Formula  Symmetry  Case  Theory  Remark  Calculated band gap [eV]  experiment
FeBiO3  Pm-3m  -  DFT-LDA  -  0.0  -
As₂Mg₂Na  R3̄m, rhombohedral  -  rev-vdW-DF2  -  0.0  -
PbSeSnTe  R3m, rhombohedral  -  DFT-LDA  doubtful: the gap is so narrow that the bands may be crossed or inverted  0.1  -
NbO₄Ta  Cmmm, orthorhombic  -  PW91  -  0.0  -
Mg3Pb5Se2Te6  Cm  -  DFT-LDA  -  0.5  -
ClCu₂N  C2, monoclinic  with the lattice vectors of Cu₂NBr  PBE+D3  -  0.0  -
AlCr₄CuS₈  F4̄3m, cubic  +2% (111) biaxial strain  rSCAN  -  0.6  -
As₂Cu₄Hf₃  P6̄2m, hexagonal  -  WC  -  0.0  -
CGe₂Sn  P6̄m2, hexagonal  -  HSE06 hybrid DFT  -  0.0  -
B2 CoFe  Pm-3m  +0.8% uniaxial strain along [001]  DFT (PBE)  -  0.0  unstrained CoFe (phase not stated): band gap = 0 eV (metallic, no gap)
Hg2ZnCd3SSe5  P3m1  -  revPBE+D3(BJ)  -  0.0  -
beta-indium monoselenide  -  +0.5% (0001) biaxial strain  PBE+D3(BJ)  -  0.3  unstrained InSe (P63/mmc): band gap = 1.34 eV (single crystal, 17 K, optical absorption edge)